Computed values

Task: estimate the HSE06 result for Y$_6$C$_3$Se$_2$S (C2/m, #12) (remark: without LO-TO splitting).
Answer: ω$_{max}$(Γ) 466 1/cm

Task: estimate the TM result for ordered MgHf$_{0.5}$Zr$_{1.5}$In$_3$ (I4mm, #107) (at 4.5 gigapascals).
Answer: calculated bandgap energy 0.00 eV

Task: estimate the r2SCAN result for ordered Ba$_{0.5}$Sr$_{0.5}$Ag$_2$GeSi (Amm2, #38).
Answer: maximum first-shell bond length around barium 3.522 Å

Q: What does HSE06 give for Sn$_2$Mg$_2$Sr (I4/mmm, #139) (uniaxial strain ∥ [110]: +2.4%, transverse dimensions constant)?
A: The frequency of the lowest Γ-point optical mode (negative values denote imaginary frequencies) is 32.21 1/cm.

Task: estimate the HSE12s result for Hg$_3$AuCa (I4mm, #107) (remark: without LO-TO splitting).
Answer: ω$_{max}$(Γ) 134 1/cm

Q: What does CHGNet 0.3.0 (machine-learned potential) give for GaIn$_6$As$_3$Sb$_4$ (Cm, #8) (at 1 gigapascals) (remark: without LO-TO splitting)?
A: The ω$_{max}$(Γ) is 162 1/cm.

Task: estimate the HSE06 result for dihafnium sulfide (Hf$_2$S) (P6$_3$/mmc, #194).
Answer: density of states within about 0.2 eV of the Fermi energy 0.320 states/eV per atom

Task: estimate the LDA result for ordered Mg$_{0.2}$Cd$_{0.2}$Zn$_{0.6}$S (R3m, #160) (-2% axial strain in the [1$\bar{1}$00] direction).
Answer: calculated lowest direct band-gap energy E$_{dir}$ 1.394 eV

Q: What does mBJ give for Cd4Zn4S5Se3 (P3m1)?
A: The calculated lowest direct band-gap energy E$_{dir}$ is 1.963 eV.

Task: estimate the HSE06 result for CuAu-type copper gallium diselenide.
Answer: calculated bandgap energy 0.97 eV
When CuGaSe2 (chalcopyrite, I-42d) is measured, the band gap is 1.68 eV (300 K).

Q: What does r²SCAN+SOC give for In$_3$CuY (I4mm, #107)?
A: The density of states within about 0.2 eV of the Fermi energy is 0.209 states/eV per atom.

Task: estimate the PET-OMat-S (machine-learned potential) result for GaAuNi$_2$ (P4/mmm, #123) (biaxially strained by -1.2% in the (001) plane).
Answer: energy relative to the unstrained structure 2.139 meV atom⁻¹ and mean in-plane stress σ$_∥$ (positive = tensile) -2.209 GPa

Q: What does HISS give for calcium selenogallate (CaGa$_2$Se$_4$) (P$\bar{4}$2m, #111)?
A: The volume per atom is 28.8 Å³ per atom.
In the lab, CaGa2Se4 (Fddd) shows a volume of 25.00 Å³/atom (diffraction).

Q: What does PBEsol give for ordered Cu$_2$Sn$_{0.5}$Si$_{0.5}$S$_3$ (Cm, #8)?
A: The frequency of the lowest Γ-point optical mode (negative values denote imaginary frequencies) is 59.63 1/cm.

Task: estimate the PBEsol result for CuZr$_2$Ge (P4/mmm, #123) (at the lattice parameters of Ti$_2$CuGe) (remark: doubtful).
Answer: avg. Fermi velocity v$_F$ 3.611 10⁵ m/s

Q: What does PET-OMAD-S (machine-learned potential) give for PdPtSi$_4$ (P4/mmm, #123)?
A: The polycrystalline shear modulus in the Voigt-Reuss-Hill approximation is 12.05 GPa, the Hill-averaged Young's modulus is 35.15 GPa, the elastic stiffness coefficient c$_{11}$ is 156.8 GPa, the elastic stiffness coefficient c$_{12}$ is 134.4 GPa, the elastic stiffness coefficient c$_{13}$ is 131.4 GPa and the elastic stiffness coefficient c$_{33}$ is 153.1 GPa.

Q: What does r2SCAN give for ordered Zr$_{0.5}$Hf$_{0.5}$C (R3m, #160)?
A: The calculated bandgap energy is 0.62 eV.

Task: estimate the HSE06 result for Au$_2$LaSrP$_2$ (P$\bar{3}$m1, #164) (-2.4% axial strain in the [11$\bar{2}$0] direction).
Answer: frequency of the lowest Γ-point optical mode (negative values denote imaginary frequencies) 65.02 1/cm

Q: What does PBEsol give for AgZr$_2$Sc$_2$ (I4/mmm, #139) (remark: without LO-TO splitting)?
A: The ω$_{max}$(Γ) is 195 1/cm.

Q: What does r2SCAN give for AlTa$_3$C$_2$ MAX phase (+1% axial strain in the [0001] direction)?
A: The lattice parameter a is 3.080 Å, the c-axis lattice parameter is 19.39 Å, the D$_{calc}$ is 12.38 g/cm3, the mean nearest-neighbour (NN) spacing is 2.307 Å, the minimum first-shell distance around Ta is 2.189 Å and the maximum first-shell bond length around tantalum is 2.213 Å.
Measurements on unstrained AlTa3C2 (MAX phase, P63/mmc) find a = 3.09, c = 19.15 Å. Measurements on unstrained AlTa3C2 (P63/mmc) find a density of 12.2 g/cm³ (theoretical density from lattice parameters).

Q: What does r2SCAN give for ordered Sn$_{0.25}$Ge$_{0.75}$ (Cmcm, #63)?
A: The density of states within about 0.2 eV of the Fermi energy is 0.022 states/eV per atom.

Task: estimate the PBEsol result for Zn$_7$S$_3$Te$_4$ (Imm2, #44) (strained +4.5% in shear between [001] and [100]).
Answer: frequency of the lowest Γ-point optical mode (negative values denote imaginary frequencies) 36.43 1/cm

Q: What does vdW-DF-cx give for PdGeS$_4$ (P2/m, #10)?
A: The volume per atom is 19.4 Å³ per atom.

Task: estimate the PBEsol result for Li3TaSe2Te2 (Cmm2).
Answer: frequency of the lowest Γ-point optical mode (negative values denote imaginary frequencies) 34.45 1/cm, mean clamped-ion dielectric constant 4.013 and directionally averaged long-wavelength refractive index 2.003

Task: estimate the r2SCAN result for Ge4S2SeTe (I-4m2) (at 1.5 GPa).
Answer: lattice parameter a 5.591 Å, c-axis lattice parameter 11.08 Å, D$_{calc}$ 5.380 g/cm3, mean nearest-neighbour (NN) spacing 2.688 Å and ⟨d$_{NN}$⟩ (Ge site, 6-fold coordination) 2.789 Å

Q: What does evGW@r²SCAN give for ordered Si$_{0.5}$Ge$_{0.5}$ (Pnnm, #58)?
A: The calculated bandgap energy is 0.99 eV.
In the lab, Si0.5Ge0.5 (alloy, amorphous) shows an optical gap of 1.45 eV (film, hydrogenated a-Si,Ge:H, about 50 at.% Ge, glow discharge, Tauc plot).

Task: estimate the rMS-RPBEl result for fluorite-type Sn$_2$Pt (Fm$\bar{3}$m, #225).
Answer: volume per atom 22.5 Å³ per atom
Experiment gives it a volume of 22.19 Å³/atom (diffraction).

Task: estimate the optPBE-vdW result for NbSn$_2$Te$_6$ (C2/m, #12).
Answer: density of states within about 0.2 eV of the Fermi energy 0.574 states/eV per atom

Q: What does PBEsol give for PbFeMn$_2$ (F$\bar{4}$3m, #216) (remark: not the ground state; without LO-TO splitting)?
A: The ω$_{max}$(Γ) is 242 1/cm.

Task: estimate the HSEsol result for BiSbAs$_2$ (R3m, #160) (+1% axial strain in the [1$\bar{1}$00] direction).
Answer: density of states within about 0.2 eV of the Fermi energy 0.097 states/eV per atom

Q: What does mBJ give for SrAl2SnO6 (R3) (remark: doubtful)?
A: The directionally averaged hole effective mass (harmonic mean) is 3.772 m_0.

Task: estimate the PBEsol result for V$_3$Hf$_3$C$_2$N$_4$ (P3m1, #156).
Answer: density of states within about 0.4 eV of the Fermi energy 0.513 states/eV per atom, polycrystalline shear modulus in the Voigt-Reuss-Hill approximation 164.5 GPa, Hill-averaged Young's modulus 413.5 GPa, elastic stiffness coefficient c$_{11}$ 494.9 GPa, elastic stiffness coefficient c$_{12}$ 146.9 GPa and elastic stiffness coefficient c$_{13}$ 201.4 GPa